PBE run on TiVSi₄ in F222, (100) in-plane biaxial strain of -1.2% finished: lattice parameter a = 4.712 angstrom, lattice parameter b = 8.028 angstrom, lattice parameter c = 8.360 angstrom, crystallographic density D_x = 4.435 g/cm^3, mean nearest-neighbor separation = 2.482 angstrom, shortest Ti–X distance (X in the first shell) = 2.497 angstrom
PBEsol run on Cs₂HgGeCl₆ in Amm2, -0.75% uniaxial strain parallel to [001] finished: d_max from Cl to its first coordination shell = 2.647 angstrom, average Poisson strain = 0.214 %
GLLB-SC run on Cu₂GaAlSe₄ in I-4, uniaxial [100] strain of +3%, laterally clamped finished: electron effective mass m* = 0.12 m0
PBE0 run on Ga6AsSb5 in Cm finished: computed E_g = 1.09 eV
r²SCAN run on V5MnO9F3 in Amm2 finished: computed E_CBM − E_VBM over the mesh k-points only (may exceed the true E_g, taken as 0 if below 0.1 eV) = 0.11 eV
PBE run on GaAlP2 in R3m, -1.5% biaxial strain in the (0001) plane (remark: without LO-TO splitting) finished: ω_max(Γ) = 452 1/cm
WC run on LiAgTaNbO₆ in C2 finished: orientationally averaged effective hole mass (harmonic average) = 2.467 m0
SevenNet-l3i5 (machine-learned potential) run on Co₄GeSi₃ in P2₁, +1.2% uniaxial strain parallel to [010] finished: mean atomic volume = 12.1 Å³ per atom
GW (G₀W₀@PBEsol) run on α-LiAlO2 in R-3m, +2.4% biaxial strain in the (0001) plane, other dimensions held finished: computed E_g = 8.46 eV
PBEsol run on PtSe₂ (platinum diselenide), sheet, in-plane strain: -0.75%, biaxial finished: min. optical phonon freq. at Γ (imag. as negative) = 179.4 1/cm
PET-OMAD-S (machine-learned potential) run on MgNb₃ in Pm-3m finished: ΔH_f = 0.26 eV per atom
r²SCAN run on YP (yttrium phosphide) in Fm-3m finished: mean atomic volume = 22.9 Å³ per atom; vs experimental value: volume = 22.57 Å³/atom (diffraction)
HSE06 run on WO₃ (tungsten trioxide) in Pm-3m, (001) in-plane biaxial strain of -1% finished: computed direct band gap = 2.715 eV; vs experimental value: unstrained WO3 (P21/c): smallest direct gap = 3.5 eV (direct optical gap, photoelectrochemical)
PET-OMAD-S+D3(BJ) (machine-learned potential) run on LiAsSe2 in Cc finished: ΔH_f = -0.56 eV per atom
PBE+U run on BiFeO₃ (bismuth ferrite) in R3m finished: highest spin moment of any atom = 4.161 μ_B; vs experimental value: BiFeO3 (perovskite, R3c): ordered moment = 3.7 μB (for Fe, neutron diffraction)
r²SCAN run on MnS (manganese sulfide) in R-3m finished: highest spin moment of any atom = 4.269 μ_B; vs experimental value: MnS (α, Fm-3m): ordered moment = 5 μB (for Mn, 4.2 K)
PET-OMat-S (machine-learned potential) run on TaNb₂V₃N₆ in Pm finished: G_H = 221.9 GPa, Hill Young's modulus E_H = 543.2 GPa
PW91 run on Zr4Al2CN in P-3m1 finished: computed E_g = 0.00 eV
PBE+D3(BJ) run on W₃ReSe₈ in P-6m2, +0.8% uniaxial strain parallel to [11-20] finished: mean density of states in a window of roughly ±0.4 eV centred on E_F = 0.245 states/eV per atom, spin polarization near the Fermi level = 18.63 %, highest spin moment of any atom = 0.347 μ_B, strain energy E_s = 0.462 meV/atom, uniaxial stress σ (positive in tension) = 1.065 GPa
PBEsol run on Ga6P5As in P-4m2 finished: lattice parameter a = 3.871 angstrom, lattice parameter c = 16.41 angstrom, crystallographic density D_x = 4.378 g/cm^3, mean nearest-neighbor separation = 2.365 angstrom, shortest As–X distance (X in the first shell) = 2.420 angstrom, d_max from As to its first coordination shell = 2.420 angstrom
PBE run on LaBiFe₂O₆ in P4/mmm finished: mean density of states in a window of roughly ±0.2 eV centred on E_F = 0.495 states/eV per atom, spin polarization near the Fermi level = -62.62 %, highest spin moment of any atom = 2.669 μ_B
PBEsol run on HfZrAs2Br2, sheet finished: computed E_g = 0.00 eV
r2SCAN+rVV10 run on PdPb₂ in I4/mcm finished: computed E_g = 0.00 eV; vs experimental value: band gap = 0 eV (C16, a metal, no gap)
r²SCAN run on SbFeO₃ in R3m finished: net magnetization = 0.00 μB per atom